Computed values

Calculations on NiCu3 (R-3m) (under biaxial strain of +2% in the (0001) plane) with LDA yield a volume of 10.8 Å³ per atom. In the lab, InP (F-43m) shows a volume of 25.03 Å³/atom (diffraction). With PBEsol, we obtain for wurtzite InP a volume of 25.4 Å³ per atom.